DFT results

## Fe3 P1 (space group I4̄, no. 82)
hybrid DFT (HSE06) results
formation energy per atom: -0.3 eV atom⁻¹
observed: formation enthalpy -39 kcal/mol (298 K)

## monoclinic NiP₂
HSE06+D3 results
remark: D3 may have made this false
theoretical smallest valence-to-conduction band separation at the same k-point: 1.25 eV
observed: band gap 0.5 eV (monoclinic, polycrystal, thermal gap, extrapolated to 0 K, resistivity versus temperature)

## baghdadite (Ca₃ZrSi₂O₉)
RPBE results
theoretical smallest valence-to-conduction band separation at the same k-point: 4.66 eV

## alpha-BeH₂ (space group Ibam, no. 72)
optB88-vdW results
bulk modulus B0: 26 GPa

## LaAu2Ge2 (space group I4/mmm)
optB88-vdW results
formation energy per atom: -0.6 eV atom⁻¹

## C15 LaRu2 (space group Fd-3m)
r²SCAN+rVV10 results
V/N: 19 Å3/atom
observed: volume 19.10 Å³/atom (diffraction)

## perovskite RbMnF₃ (space group Pm3̄m, no. 221)
DFT (LDA) results
V/N: 14 Å3/atom

## Au1 La1 Sb2 (space group P4/nmm, no. 129)
vdW-DF2 results
lattice parameter a: 4.701 angstrom
unit-cell edge length c: 10.745 angstrom
observed: a = 4.436, c = 10.432 Å (diffraction)

## Bi3 Cl1 O4 (space group C2/c, no. 15)
BEEF-vdW results
formation energy per atom: -1.3 eV atom⁻¹

## Ca1 O6 V2 (space group C2/m, no. 12)
revPBE results
remark: it relaxed far from the starting structure
formation energy per atom: -2.5 eV atom⁻¹
observed: formation enthalpy -2.6824 eV/atom (single crystal, 298 K)

## B6 La1 (space group Pm3̄m, no. 221)
r²SCAN+D3 results
lattice parameter a: 4.138 angstrom
observed: a = 4.154 Å (CaB6 type)

## Bi2CdS4 (space group C2/m)
r²SCANh results
theoretical smallest valence-to-conduction band separation at the same k-point: 2.40 eV

## Fe1 Ge1 H6 O6 (space group P1, no. 1)
MS2 results
Fe spin magnetic moment ms: 0.00 Bohr magnetons

## C1 Cs1 N1 S1 (space group Pnma, no. 62)
HSEsol results
formation energy per atom: -0.5 eV atom⁻¹
observed: formation enthalpy -50 kcal/mol (298 K, thiocyanate)

## C6 Cr23 (space group Fm3̄m, no. 225)
BEEF-vdW, with its ensemble's spread results
formation energy per atom: 0.0 eV atom⁻¹
observed: formation enthalpy -87.2 kcal/mol (298 K)

## antifluorite Be₂B (space group Fm3̄m, no. 225)
RPBE results
c33: 255 GPa
c44: 131 GPa
c66: 131 GPa

## rutile TiO₂ (space group P4₂/mnm, no. 136)
DFT (r2SCAN) results
bulk modulus B0: 234 GPa
observed: bulk modulus 206 GPa (rutile)

## B2 MgAg (space group Pm3̄m, no. 221)
BLYP results
c33: 72.3 GPa
c44: 37.4 GPa
c66: 37.4 GPa
observed: C44 47.55 GPa (single crystal, 300 K, ultrasonic pulse-echo)

## minium (Pb₃O₄)
HSE06+D3 results
lattice parameter a: 8.758 angstrom
unit-cell edge length c: 6.548 angstrom
observed: a = 8.788, c = 6.551 Å

## Cl1 I1 (space group P2₁/c, no. 14)
rev-vdW-DF2 results
V/N: 33 Å3/atom
observed: volume 35.72 Å³/atom (diffraction)

## pyrite-type RhSe2 (space group Pa-3)
OFR2 results
Rh spin magnetic moment ms: 0.00 Bohr magnetons

## RhAs3 (space group Im-3)
HSE06+D3 results
effective isotropic shear modulus μ: 92.9 GPa
Young's modulus (isotropic average): 231 GPa
orientation-averaged Poisson's ratio: 0.242
c11: 284 GPa
c12: 82.0 GPa
c13: 82.0 GPa

## LiNiPO4 (space group Pnma)
r²SCAN+U, harmonic results
remark: with Born charges and ε∞ in PBEsol+U
highest zone-centre mode frequency (LO/TO splitting included): 1172 cm^-1

## Al1 Cl1 O1 (space group Pmmn, no. 59)
r²SCANh results
formation energy per atom: -2.7 eV atom⁻¹
observed: formation enthalpy -2.746 eV/atom (powder, 298 K, solution calorimetry)